{"compound": "Ge2MoSi2Ti", "space_group": "F222", "method": "vdW-DF3-opt2", "volume [Å³/atom]": 14.7}
{"compound": "intermetallic SrMnGa", "space_group": "P4/nmm", "method": "PBEsol", "volume [Å³/atom]": 23.4}
{"compound": "vanadium manganese telluride (VMn3Te8)", "space_group": "R-3m", "method": "BEEF-vdW", "density of states within about 0.4 eV of the Fermi level [states/eV per atom]": 0.549, "spin polarisation near the Fermi level [%]": 27.34, "largest spin moment on one atom [μB]": 3.149}
{"compound": "S3SeSn2", "space_group": "P3m1", "system": "+2% equibiaxial strain in (0001)", "method": "HSE06@PBE", "computed band gap [eV]": 1.52}
{"compound": "intermetallic Sr8Ir4CoPt3", "space_group": "R3m", "method": "rMGGAC", "density of states within about 0.4 eV of the Fermi level [states/eV per atom]": 0.545, "spin polarisation near the Fermi level [%]": -14.46, "largest spin moment on one atom [μB]": 1.891}
{"compound": "scandium silicide (Sc5Si4)", "space_group": "C2/m", "method": "PET-MAD-S 1.6 (machine-learned potential)", "energy of formation [eV/atom]": -0.79}
{"compound": "Ga2Al5P7", "space_group": "R3m", "system": "+2% uniaxial strain along [11-20]", "method": "r2SCAN", "volume [Å³/atom]": 20.6}
{"compound": "Hf2SnGeO8", "space_group": "Pmmm", "method": "r2SCAN", "energy of formation [eV/atom]": -2.83}
{"compound": "FePdSb", "space_group": "P4/nmm", "method": "PBEsol", "net moment [μB/atom]": 0.79}
{"compound": "copper cobalt iodide (Cu2CoI4)", "space_group": "Fmm2", "system": "+1.5% equibiaxial strain in (001)", "method": "PBEsol", "net moment [μB/atom]": 0.00}
{"compound": "iron manganese boride (Fe2MnB2)", "space_group": "P4/mbm", "method": "LDA", "energy of formation [eV/atom]": -0.35}
{"compound": "Ag2NiAu", "space_group": "P4/mmm", "system": "at 3 GPa", "method": "TPSS", "remark": "doubtful: the average over energy may be far from the value at the Fermi level itself, and can even change the other way", "density of states within about 0.2 eV of the Fermi level [states/eV per atom]": 0.618}
{"compound": "MgLa2Te4", "space_group": "R-3m", "method": "PET-MAD-S 1.6+D3(BJ) (machine-learned potential)", "bulk modulus [GPa]": 37}
{"compound": "tungsten titanium telluride (WTiTe4)", "space_group": "Cm", "method": "r2SCAN+rVV10", "density [g/cm³]": 7.979, "mean distance to the nearest neighbour [Å]": 2.733, "lattice constant a [Å]": 14.36, "lattice constant b [Å]": 3.517, "lattice constant c [Å]": 6.603, "β of the conventional cell [°]": 112.2}
{"compound": "HfGeO4", "space_group": "Pmmn", "method": "LAK", "computed band gap [eV]": 2.07}
{"compound": "vacancy-ordered double perovskite Rb2PtCl6", "space_group": "Fm-3m", "method": "MS-PBEl", "computed band gap [eV]": 2.21}
{"compound": "calcium lead telluride (CaPbTe2)", "space_group": "P4/mmm", "method": "PBEsol", "volume [Å³/atom]": 32.4}
{"compound": "Lu3SnC", "space_group": "Pm-3m", "method": "PBEsol", "density of states within about 0.2 eV of the Fermi level [states/eV per atom]": 0.390, "shear modulus (Hill average) [GPa]": 75.68, "Young's modulus (Hill average) [GPa]": 180.5, "elastic constant C11 [GPa]": 218.5, "elastic constant C12 [GPa]": 37.41, "elastic constant C44 [GPa]": 67.12}
{"compound": "As4B3Ga3Sb2", "space_group": "P3m1", "system": "cell parameters taken from Al3B3As4Sb2", "method": "PBEsol", "reflectance at 589 nm [%]": 39.30, "refractive index at 589 nm": 4.179, "extinction coefficient at 589 nm": 0.844, "refractive index at 193 nm": 1.109, "extinction coefficient at 193 nm": 2.776}
{"compound": "BeGe2MgP4", "space_group": "I-4", "method": "PET-OMat-S (machine-learned potential)", "lowest optical phonon at the zone centre (negative if imaginary) [cm⁻¹]": 115.8}
{"compound": "hafnium gallium nitride (Hf2GaN)", "space_group": "R-3m", "system": "-0.5% [11-20] uniaxial strain", "method": "r2SCAN", "volume [Å³/atom]": 15.2}
{"compound": "CoCs5O2S", "space_group": "P4/mmm", "method": "MS1", "energy of formation [eV/atom]": -1.09}
{"compound": "barium aluminum gallium oxide (BaAl2Ga2O7)", "space_group": "P6_3/m", "method": "r2SCAN+rVV10+SOC", "volume [Å³/atom]": 12.1}
{"compound": "Ruddlesden-Popper O4SnSr2", "space_group": "I4/mmm", "method": "HSE06", "lattice constant a [Å]": 4.060, "lattice constant c [Å]": 12.61, "density [g/cm³]": 5.719, "mean distance to the nearest neighbour [Å]": 2.144, "expt.": "a = 4.052, c = 12.58 Å (K2NiF4 type)"}
{"compound": "tantalum sulfide (TaS2)", "space_group": "R-3m", "system": "at 6 gigapascals", "method": "r2SCAN+D3(BJ)", "density of states within about 0.2 eV of the Fermi level [states/eV per atom]": 0.453, "mean Fermi velocity [10⁵ m/s]": 5.815}
{"compound": "AuPd2SnBi", "space_group": "P3m1", "method": "WC", "volume [Å³/atom]": 22.5}
{"compound": "cobalt palladium germanide (Co5PdGe3)", "space_group": "Amm2", "method": "HSE06", "computed band gap [eV]": 0.00}
{"compound": "iron cobalt germanide (FeCo2Ge)", "space_group": "P4/mmm", "system": "+0.8% equibiaxial strain in (001)", "method": "MACE-MPA-0 (machine-learned potential)", "volume [Å³/atom]": 11.8}
{"compound": "C6Ge3Sn", "space_group": "Imm2", "method": "MS0", "density of states within about 0.2 eV of the Fermi level [states/eV per atom]": 0.128}
{"compound": "kesterite-type Cu2GeS4Zn", "system": "-3% [110] uniaxial strain", "method": "PBEsol", "median energy of the optical transitions [eV]": 4.006, "energy relative to the unstrained cell [meV/atom]": 5.420, "uniaxial stress, positive in tension [GPa]": -3.090}
{"compound": "niobium silicide (Nb5Si3)", "space_group": "I4/mcm", "system": "at 12 gigapascals", "method": "PBEsol", "volume [Å³/atom]": 15.0, "expt.": "Nb5Si3 (I4/mcm) at ambient pressure: volume = 16.03 Å³/atom (diffraction)"}
{"compound": "indium aluminum phosphide (In3Al2P5)", "space_group": "C2/m", "system": "-2.4% equibiaxial strain in (001)", "method": "PBEsol", "density of states within about 0.2 eV of the Fermi level [states/eV per atom]": 0.387, "energy relative to the unstrained cell [meV/atom]": 10.95, "mean in-plane stress, positive in tension [GPa]": -4.135}